Simulation summary

| Crystal | Symmetry | Case | observed | Method | Remark | Result |
|---|---|---|---|---|---|---|
| VTiSi₂C₄ | No. 156 | - | - | GGA-PBEsol | - | bulk modulus 204 GPa |
| LaO₂ | No. 71 | - | - | PET-MAD-S 1.6 (machine-learned potential) | - | mean lattice thermal conductivity at 300 K 10.58 W/(m K); mean lattice thermal conductivity at 300 K with a single isotope of each element 10.59 W/(m K) |
| NbAu₄ | No. 87 | -2.4% uniaxial strain along [001], other dimensions held | - | PET-OMat-S (machine-learned potential) | - | energy relative to the unstrained cell 6.053 meV/atom; uniaxial stress, positive in tension -4.648 GPa |
| MoRuCu | No. 107 | - | - | GGA-PBEsol | - | formation energy 0.16 eV per atom |
| Ag₂CdGeS₂Te₂ | No. 42 | - | - | DFT-LDA | doubtful: it includes the strain energy of another functional's geometry | formation energy -0.18 eV per atom |
| MnRhPtAl | No. 216 | - | - | PBEsol+SOC | - | density of states within about 0.2 eV of the Fermi level 0.509 states/eV per atom; largest spin moment on one atom 3.675 μB; largest orbital moment on one atom, in size 0.038 μB |
| In₃Al₂P₃As₂ | No. 160 | at 1.5 GPa | - | HISS | - | calculated smallest direct gap 2.048 eV |
| PtCd₂In | No. 123 | - | - | GGA-PBEsol | - | elastic Debye temperature 169.7 K |
| Mn₄HgSTe₄ | No. 160 | - | - | MACE-MPA-0 (machine-learned potential) | not the ground state | bulk modulus 38 GPa |
| Nb₄Rh₄SbP₃ | No. 215 | - | - | r2SCAN meta-GGA | - | lowest optical phonon at the zone centre (negative if imaginary) 41.58 cm⁻¹ |
| MoP₂ | No. 36 | -2% biaxial strain in the (100) plane | - | r2SCAN+rVV10 | - | volume 14.3 Å³ per atom |
| Mg6HgO7 | I4/mmm | - | - | SevenNet-0 (machine-learned potential) | - | formation energy -2.28 eV per atom |
| CdGeAsP | No. 24 | - | - | DFT-LDA | - | energy of mixing from CdGeP2 and CdGeAs2 in the I-42d structure 5.580 meV/atom; highest zone-centre vibration of the computed cell 356.6 cm⁻¹ |
| V₃Si | No. 221 | - | V3Si (Pm-3n): formation enthalpy -163 kJ/mol (give or take 0.018, at 298.15 K, by fluorine combustion calorimetry) | GGA-PBEsol | - | formation energy -0.35 eV per atom |
| LaN₂ | No. 15 | - | - | GGA-PBEsol | - | formation energy -1.04 eV per atom |
| Ba₂SrAg | No. 123 | - | - | r2SCAN meta-GGA | - | density 4.142 g/cm³; mean distance to the nearest neighbour 3.685 Å; lattice constant a 4.163 Å; lattice constant c 10.88 Å; mean distance from the Ag site to its 8 nearest neighbours 3.526 Å |
| B2 NiAl | Pm-3m | +2% uniaxial strain along [110] | unstrained NiAl (Pm-3m): volume 11.96 Å³/atom (diffraction) | mBEEF | - | volume 11.7 Å³ per atom |
| MgPbBr₄ | No. 10 | - | - | DFT-LDA | - | calculated band gap 2.66 eV |
| Rh₂ZnIn | No. 123 | - | - | GGA-PBEsol | - | volume 14.6 Å³ per atom |
| Cs2SrF4 | I4/mmm | - | - | PET-MAD-S 1.6 (machine-learned potential) | - | shear modulus (Hill average) 14.76 GPa; Young's modulus (Hill average) 38.66 GPa; elastic constant C11 72.56 GPa; elastic constant C12 11.60 GPa; elastic constant C13 18.10 GPa; elastic constant C33 63.78 GPa |
| Ba₃HfTi₂P₆ | No. 12 | - | - | GGA-PBEsol | - | longitudinal speed of sound in a polycrystal 4.925 km/s; transverse speed of sound in a polycrystal 2.755 km/s; elastic Debye temperature 324.0 K |
| Na₂HgTe₂ | No. 11 | - | - | AM05 | - | density of states within about 0.2 eV of the Fermi level 0.286 states/eV per atom |
| Li₃H₂F | No. 164 | - | - | GGA-PBEsol | - | mean electron effective mass 0.49 electron masses |
| KScMnCl₆ | No. 149 | - | - | HSE06 hybrid DFT | - | net magnetic moment 0.56 μB per atom |